MgIrGa (Pnma)
functional: r2SCAN
heat of formation: -0.43 eV atom⁻¹

monoclinic FeV2S4 (C2/m)
functional: PBEsol
heat of formation: -0.95 eV atom⁻¹

ZrVO3(PO4) (R3m)
functional: r²SCAN+U
heat of formation: -2.88 eV atom⁻¹

monoclinic Rb2FeI4 (P21)
functional: r²SCAN+U+rVV10
heat of formation: -1.17 eV atom⁻¹

AgBaSF (P4/nmm)
functional: HSE06
heat of formation: -2.19 eV atom⁻¹

tetragonal SrPtAl2Si (I4mm)
functional: PBE
heat of formation: -0.77 eV atom⁻¹

LiBO2 (P41212)
functional: r2SCAN
heat of formation: -2.55 eV atom⁻¹
measured: LiBO2 (P21/c): formation enthalpy = -1019.2 kJ/mol, or -2.6409 eV/atom (298.15 K)

monoclinic Na5TaO5 (C2/c)
functional: r²SCAN+rVV10
heat of formation: -2.23 eV atom⁻¹

rhombohedral In2Te3 (R3m)
functional: r²SCAN+rVV10
heat of formation: -0.39 eV atom⁻¹
measured: In2Te3 (ZnS type, F-43m): formation enthalpy = -199 kJ/mol (298 K)

rhombohedral PbCdIn2Te4 (R3m)
functional: r²SCAN+rVV10
heat of formation: -0.39 eV atom⁻¹

NaVWO6 (Cm)
functional: r²SCAN+rVV10
heat of formation: -2.43 eV atom⁻¹

trigonal KZnAlAs2 (P3m1)
functional: r²SCAN+rVV10
heat of formation: -0.61 eV atom⁻¹

cubic CeIr3 (Pm-3m)
functional: PBE
heat of formation: -0.52 eV atom⁻¹

tetragonal Ta2Fe (I4/mcm)
functional: r2SCAN
heat of formation: -0.01 eV atom⁻¹

ScFeRu3Si3 (R-3m)
functional: r2SCAN
heat of formation: -0.58 eV atom⁻¹

orthorhombic KFeO2 (C222)
functional: r²SCAN+U
heat of formation: -1.68 eV atom⁻¹
measured: KFeO2 (Pbca): formation enthalpy = -691 kJ/mol (298 K, thermochemical tables)

Sr3Ru2O7 (I4/mmm)
functional: r2SCAN
heat of formation: -2.23 eV atom⁻¹

BaCaZr2O6 (Cmcm)
functional: r2SCAN
heat of formation: -3.55 eV atom⁻¹

rhombohedral KOsF6 (R-3)
functional: r²SCAN+rVV10
heat of formation: -2.43 eV atom⁻¹

Cu2N2IBr (Pmn21)
functional: r2SCAN
heat of formation: -0.20 eV atom⁻¹

cubic Ba2MnUO6 (Fm-3m)
functional: r2SCAN
heat of formation: -3.12 eV atom⁻¹

orthorhombic Be4CrF11 (Pmna)
functional: r²SCAN+U+rVV10
heat of formation: -3.35 eV atom⁻¹

tetragonal CoMnMoO6 (P-421m)
functional: PBE+U
heat of formation: -1.66 eV atom⁻¹

trigonal CaIn2S4 (P3m1)
functional: r2SCAN
heat of formation: -1.22 eV atom⁻¹